Calculated properties

[HSE12s] AlRhRuTi (#216): calculated lowest direct bandgap = 0.549 eV
[AM05] NiPt3 (#123), uniaxial strain ∥ [001]: +1.6%, transverse dimensions constant: net magnetic moment μ = 0.40 μB per atom
[MS2] BaRu2Sb2 (#139): mean density of states in a window of roughly ±0.2 eV centred on E_F = 0.366 states/eV per atom
[LAK] MnO4Pt (#12): net magnetic moment μ = 0.50 μB per atom
[HSE06] O5SeSn2 (#114): V/N = 18.8 Å³ per atom
[RS-DDH] LaSiTe3 (#162): calculated energy band gap = 1.61 eV
[TPSS] K2NiF4-type Ca2GeO4, +1% strain applied along the [110] axis: V/N = 12.1 Å³ per atom; vs measured: unstrained Ca2GeO4 (Pnma): volume 14.46 Å³/atom (295 K, diffraction)
[r2SCAN] BaIn3Mg (#119), 3 GPa: calculated energy band gap = 0.00 eV
[r²SCAN+SOC] F2MnS6 (#12), under biaxial strain of -3.6% in the (010) plane: maximum local spin moment = 4.528 μB, maximum absolute site-resolved orbital moment m_orb = 0.000 μB
[rVV10] C26H18Se2 (#2), 2 GPa (remark: without LO-TO splitting): maximum zone-center phonon frequency (no LO-TO splitting) = 3169 cm^-1
[PBEsol] CdGeNSr2 (#11), under biaxial strain of -2% in the (001) plane: mean density of states in a window of roughly ±0.2 eV centred on E_F = 0.417 states/eV per atom, half-trace of the in-plane stress tensor (compression negative) = -2.100 GPa
[PBEsol] AgAl3Fe2 (#123): mean density of states in a window of roughly ±0.2 eV centred on E_F = 0.774 states/eV per atom, spin polarisation near the Fermi level = -50.53 %, isotropic shear modulus μ (Hill approximation) = 73.65 GPa, isotropic Young's modulus in the Voigt–Reuss–Hill (VRH) scheme = 189.8 GPa, C11 = 252.5 GPa, C12 = 118.7 GPa